* ordered PbS0.5Se0.5(110) surface (space group P4mm, No. 99), 12.3 Å film: HSE06 hybrid DFT computed E_gap 1.7 eV; vs experimental value: bulk PbS0.5Se0.5 (alloy, Fm-3m): band gap 0.33 eV (300 K)
* ScGaO3 (space group R3c, No. 161), W-on-Ga substitution, 1 in 8: DFT (PBE) total spin moment per cell 3.002 μ_B
* Li3Mg3Ag2 (space group Amm2), Cd substituting for Li (site 1 of 2), 1 in 12: DFT (PBE) mean density of states in a window of roughly ±0.4 eV centred on EF 0.353 states/eV per atom
* Y2Tl5In (space group I4/mmm): DFT (PBE) mean density of states in a window of roughly ±0.4 eV centred on EF 0.519 states/eV per atom
* PbSiGe2 (space group R3m): r2SCAN meta-GGA mean density of states in a window of roughly ±0.4 eV centred on EF 0.118 states/eV per atom
* monoclinic ZrO2 (space group P21/c), F substituting for O (3-fold site), 1 in 16: DFT (PBE) computed max. energy gap near EF 3.577 eV, computed occupied-unoccupied gap 0.000 eV; vs experimental value: undoped ZrO2 (P21/c): band gap 5.5 eV
* α′-Ag3In: DFT (PBE) mean density of states in a window of roughly ±0.4 eV centred on EF 0.313 states/eV per atom
* Sc2O3, (0001) film, about 7 Å thick, with Se for the outermost O: DFT-LDA computed E_gap 0.0 eV
* NiAs-type NiBi (space group P63/mmc): DFT-LDA mean density of states in a window of roughly ±0.2 eV centred on EF 0.643 states/eV per atom, mean magnitude of the group velocity on the Fermi surface 6.165 10⁵ m/s
* Ba2SrHf2TiO9 (space group Cmmm, No. 65): MACE-MPA-0 (machine-learned potential) formation energy from the elements -3.4 eV per atom
* ScGe2SbTe5 (space group P3m1), Cl substituting for Te (next to 3 Ge and 3 Sb), 1 in 20: DFT-LDA (remark: doubtful) total spin moment per cell 0.000 μ_B, maximum local spin moment 0.000 μ_B
* ordered W0.5Mo0.5Te2, As-on-Te substitution (next to 2 Mo and 1 W) in a sheet, 1 in 24: r2SCAN meta-GGA computed max. energy gap near EF 1.112 eV, computed occupied-unoccupied gap 0.000 eV
* Si3Ge2Sn(100) surface (space group Imm2, No. 44), 6.1 Å film, hydrogen-capped: DFT (PBE) centre-to-centre vertical distance between the film's highest and lowest atoms other than hydrogen 4.155 angstrom, shortest distance between non-H atoms 2.357 angstrom
* PdPt7GeSi7 (space group P1, No. 1): DFT (PBEsol) mean density of states in a window of roughly ±0.4 eV centred on EF 0.260 states/eV per atom, enthalpy of mixing ΔH_mix from the Pm end members Pt8GeSi7 and Pd8GeSi7 -2.646 meV per atom
* PdTiMoSe6 (space group Cm): PBE+D3(BJ) formation energy from the elements -0.6 eV per atom
* PtZnSn2(10-10) surface (space group P-3m1, No. 164), 3.8 Å film: DFT (PBEsol) mean density of states in a window of roughly ±0.2 eV centred on EF 0.618 states/eV per atom